tantalum pentoxide (Ta2O5) (Pmm2), (001) biaxial strain, ε = -0.8% by SevenNet-l3i5 (machine-learned potential) => volume 12.7 Å³ per atom; vs experiment: unstrained Ta2O5 (Pmmm): volume 12.73 Å³/atom (diffraction)
NbO6Sr2Ti (P4/mmm) by DFT-PBE => volume 12.8 Å³ per atom
Al2Mg3N4 (C2/c), -3% strain applied along the [001] axis by DFT-PBE => volume 10.9 Å³ per atom
LiNbO2 (P63/mmc), +3% biaxial strain in the (0001) plane by DFT-r2SCAN => volume 10.0 Å³ per atom; vs experiment: unstrained LiNbO2 (P63/mmc): volume 9.66 Å³/atom (diffraction)